| Crystal | Symmetry | System | measured | Theory | Remark | Result |
|---|---|---|---|---|---|---|
| tetragonal BTO | P4mm | - | volume 12.85 Å³/atom (diffraction) | DFT (PBE) | - | volume 13.3 Å³ per atom |
| face-centered cubic nickel | - | - | ordered moment 0.62 μB (for Ni, neutron scattering), plasma energy 4.9 eV; Ni (Fm-3m): product of resistivity and mean free path 18.3 10⁻¹⁶ Ω m² (film, 295 K, by Fuchs' model, Fuchs-Sondheimer fit of resistivity against thickness) | DFT (PBEsol) | - | density of states within about 0.2 eV of the Fermi level 1.650 states/eV per atom; mean Fermi velocity 2.854 10⁵ m/s; spin polarisation near the Fermi level -79.52 %; largest spin moment on one atom 0.628 μB; Drude plasma energy (mean over directions) 7.232 eV; resistivity times mean free path, ρλ (mean over directions) 3.918 10⁻¹⁶ Ω m² |
| ZnMgO₂ | C2/m | - | - | DFT (LDA) | doubtful: it includes the strain energy of another functional's geometry | formation energy -2.18 eV per atom |
| Mo₃W₄ | Fmm2 | +1% uniaxial strain parallel to [010] | - | PET-MAD-S 1.6 (machine-learned potential) | - | energy relative to the unstrained cell 1.417 meV/atom; uniaxial stress, positive in tension 2.865 GPa |
| LiNbO3-type magnesium metasilicate | - | - | MgSiO3 (enstatite, Pbca): band gap 8.8 eV (300 K, normal-incidence specular reflectance) | DFT (r2SCAN) | - | calculated smallest direct gap 5.973 eV |
| Mn3Ni | Pm-3m | - | - | DFT (PBEsol) | doubtful | volume 10.3 Å³ per atom |
| Sn₂CuAu | R3 | - | - | DFT (LDA) | doubtful: it includes the strain energy of another functional's geometry | formation energy -0.14 eV per atom |
| LaRh2As2 | P4/nmm | -0.75% biaxial strain in the (001) plane | unstrained LaRh2As2 (tetragonal CaBe2Ge2-type, P4/nmm): band gap 0 eV (metallic, no gap) | vdW-DF | - | calculated band gap 0.00 eV |
| Li3Pb | Fm-3m | - | - | DFT (r2SCAN) | without LO-TO splitting | highest zone-center phonon frequency 339 cm⁻¹ |
| WTa₃C₄ | C2/c | - | - | PET-MAD-S 1.6 (machine-learned potential) | - | formation energy -0.50 eV per atom |
| Sr₆CN₂S | P4/mmm | - | - | DFT (PBE) | without LO-TO splitting | highest zone-center phonon frequency 443 cm⁻¹ |
| Al₃ScO₆ | Cm | - | - | DFT (PBEsol) | doubtful | mean electron effective mass 1.61 electron masses |
| Pt3Fe | Pm-3m | on the lattice of Ni3Fe | - | DFT (PBE) | - | bulk modulus 808 GPa |
| cobalt bromide | - | freestanding sheet | - | r2SCAN+rVV10 | not the ground state; doubtful | electron affinity 5.14 eV |
| Al₄PAs₂Sb | Cm | - | - | DFT (PBE) | - | lowest optical phonon at the zone centre (negative if imaginary) 63.40 cm⁻¹ |
| MgCdSn2Se4 | Cmmm | -0.8% uniaxial strain along [001] | - | DFT (PBE) | - | volume 25.1 Å³ per atom |